Calculated properties

With G0W0@r2SCAN, we obtain for trigonal Ac2GeCl2 [P-3m1] (start: r²SCAN) a minimum direct G0W0 band gap (r2SCAN starting point) of 1.33 eV and a difference between the direct and fundamental band gaps (G0W0 from r2SCAN) of 0.07 eV.

With G0W0@r2SCAN, we obtain for tetragonal potassium beryllium tin sulfide (K2BeSnS4) [I-42m] a minimum direct G0W0 band gap (r2SCAN starting point) of 4.34 eV and a difference between the direct and fundamental band gaps (G0W0 from r2SCAN) of 0.04 eV.

Calculations on SnGeO3 [R-3] (start: r²SCAN) with G0W0@r2SCAN yield a minimum direct G0W0 band gap (r2SCAN starting point) of 4.51 eV and a difference between the direct and fundamental band gaps (G0W0 from r2SCAN) of 1.02 eV.

With G0W0@r2SCAN, we obtain for PtSc6Br10 [P-1] (start: r²SCAN) a minimum direct G0W0 band gap (r2SCAN starting point) of 1.61 eV and a difference between the direct and fundamental band gaps (G0W0 from r2SCAN) of 0.13 eV.

With G0W0@r2SCAN, we obtain for InGa3Se6 [P1] a minimum direct G0W0 band gap (r2SCAN starting point) of 2.25 eV and a difference between the direct and fundamental band gaps (G0W0 from r2SCAN) of 0.00 eV.

With G0W0@r2SCAN, we obtain for orthorhombic Cs2Pb2ClF5 [Imm2] (start: r²SCAN) a minimum direct G0W0 band gap (r2SCAN starting point) of 5.63 eV and a difference between the direct and fundamental band gaps (G0W0 from r2SCAN) of 0.00 eV.

With G0W0@r2SCAN, we obtain for orthorhombic ZnGeN2 a minimum direct G0W0 band gap (r2SCAN starting point) of 3.45 eV and a difference between the direct and fundamental band gaps (G0W0 from r2SCAN) of 0.00 eV. In the lab, it shows a band gap of 3.2 eV (powder, diffuse reflectance at room temperature).

With G0W0@r2SCAN, we obtain for monoclinic Si2B3ON5 [Cm] a minimum direct G0W0 band gap (r2SCAN starting point) of 6.77 eV and a difference between the direct and fundamental band gaps (G0W0 from r2SCAN) of 0.14 eV.

With G0W0@r2SCAN, we obtain for NaTiO(PO4) [Cc] a minimum direct G0W0 band gap (r2SCAN starting point) of 5.76 eV and a difference between the direct and fundamental band gaps (G0W0 from r2SCAN) of 0.08 eV.

Calculations on orthorhombic SbIF2 [Amm2] (start: r²SCAN) with G0W0@r2SCAN yield a minimum direct G0W0 band gap (r2SCAN starting point) of 1.53 eV and a difference between the direct and fundamental band gaps (G0W0 from r2SCAN) of 0.02 eV.

With G0W0@r2SCAN, we obtain for Rb2PtI6 [Fm-3m] a minimum direct G0W0 band gap (r2SCAN starting point) of 1.76 eV and a difference between the direct and fundamental band gaps (G0W0 from r2SCAN) of 0.00 eV. Experiment gives it a band gap of 1.33 eV (powder).

Calculations on hexagonal rubidium scandium oxide (RbScO2) [P6_3/mmc] with G0W0@r2SCAN yield a minimum direct G0W0 band gap (r2SCAN starting point) of 6.45 eV and a difference between the direct and fundamental band gaps (G0W0 from r2SCAN) of 0.47 eV.

With G0W0@r2SCAN, we obtain for monoclinic GeB5O7F3 [Cc] a minimum direct G0W0 band gap (r2SCAN starting point) of 8.83 eV and a difference between the direct and fundamental band gaps (G0W0 from r2SCAN) of 0.14 eV.